DFT results

Crystal  Symmetry  Case  Theory  Remark  Result  lab value
NbW3S8  P-6m2, hexagonal  ε_biax = -2% in the (0001) plane  GFN1-xTB (tight binding)  -  cell volume per atom 16.4 Å^3/atom  -
magnesium tin nitride  R3m, rhombohedral  with the lattice vectors of MgGeN2  PET-OMAD-S (machine-learned potential)  without LO-TO splitting  ω_max(Γ) 769 cm^-1  -
Fe  Fm-3m  -  PBEsol  -  C44 266.4 GPa; ν_H 0.248; polycrystalline longitudinal elastic wave velocity v_l 7.861 km s⁻¹; polycrystalline transverse sound velocity 4.552 km s⁻¹; elastic Debye temperature θ_D 698.1 K  Fe (Im-3m): Poisson's ratio = 0.28 (welded), longitudinal speed of sound = 5900 m/s (typical value), transverse speed of sound = 3.24 km/s (polycrystal, 295 K); Fe (phase not stated): Debye temperature = 467 K (calorimetric, approximate high-temperature limit)
Te2Ta2O9  Fdd2, orthorhombic  -  PBE0  -  calculated energy band gap 4.79 eV  -
VWN2  Imm2  +0.8% uniaxial strain along [001]  PBE  -  average DOS within approximately ±0.2 eV of the Fermi level 0.534 states/eV per atom; average Fermi velocity 3.783 10⁵ m/s; energy difference ΔE with respect to the unstrained lattice 1.057 meV/atom; uniaxial tensile stress (negative in compression) 4.564 GPa  -
1T-NbSe2  P-3m1  -  PBE+D3(BJ)  -  C13 18.44 GPa; C33 64.90 GPa; C44 25.05 GPa; ν_H 0.205  -
C11b moly disilicide  -  -  PET-OMAD-S (machine-learned potential)  -  cell volume per atom 13.3 Å^3/atom  volume = 13.42 Å³/atom (diffraction)
Ga3AlSb4  P3m1  -  PBEsol  -  a 4.311 Å; cell parameter along the c axis 14.21 Å; density 5.251 g/cm^3; mean nearest-neighbour distance 2.645 Å  -
mercury(II) sulfide  P3121, trigonal  at a pressure of 4 GPa  LAK  -  average DOS within approximately ±0.2 eV of the Fermi level 0.264 states/eV per atom  -
Sn3SSe5  R3, rhombohedral  ε_biax = -0.75% in the (0001) plane  PBE+D3(BJ)  -  electron band mass 0.30 m_e  -
SrHfCu2Sb4  P4mm  at 2 GPa  PBE  -  cell volume per atom 22.8 Å^3/atom  -
WC-type niobium(III) nitride  -  ε_biax = -2.4% in the (10-10) plane  PBEsol  doubtful  energy difference ΔE with respect to the unstrained lattice 30.34 meV/atom  -